Formula & Symmetry & Case & Method & Calculated band gap [eV] & observed \\
\hline
Zn2PN3 & Cmc21 & +2.4% uniaxial strain along [100] & DD-r2SCANH & 4.58 & unstrained Zn2PN3 (Cmc21): band gap = 3.7 eV (powder, diffuse reflectance) \\
orthorhombic intermetallic Ca2PdIrIn & Pmmn & ordered Pmmn structure with 0% unlike-atom pairs & BEEF-vdW & 0.00 & - \\